We ran r2SCAN+U+rVV10 on Rb₂CrTiCl₆ (rubidium chromium titanium chloride) (C2/m) and found that its computed smallest valence-to-conduction band separation at the same k-point is 1.22 eV.
We ran PBE against the same mixture on B2 C1 Ni2 Pa1 (I4/mmm) (compare: mixture) and found that its PBE energy relative to the mixture of competing phases is -12 meV atom⁻¹.
We ran DFT-HSE06 on O7 P2 Tc1 (C2/c) and found that its computed band gap Eg is 3.59 eV.
When MnVO₄ (manganese vanadium oxide) (C2/m) is calculated with r2SCAN+U+rVV10, the mean atomic volume is 11.9 Å^3/atom.
When TmIr4B4 (P42/n) is calculated with DFT-PBE, the volumetric mass density is 14.14 g/cm3, the ΔE vs. competing phases is -23 meV atom⁻¹ and the DOS at the Fermi level is 0.26 per eV per atom.
We ran r2SCAN+rVV10 on LiOsO₄ (lithium osmium oxide) (C2/m) and found that its formation energy per atom is -1.34 eV per atom.
We ran DFT-r2SCAN on CrTiS₂ (chromium titanium sulfide) (P2₁/m) and found that its volumetric mass density is 4.38 g/cm3, its ΔE vs. competing phases is 38 meV atom⁻¹, its cohesive energy (E_coh) is 4.75 eV per atom and its DOS at the Fermi level is 0.46 per eV per atom.
When C14 ZrCr₂ (P6₃/mmc) is calculated with DFT-PBE, the mean atomic volume is 15.2 Å^3/atom. Experimentally, it has a volume of 15.54 Å³/atom (diffraction).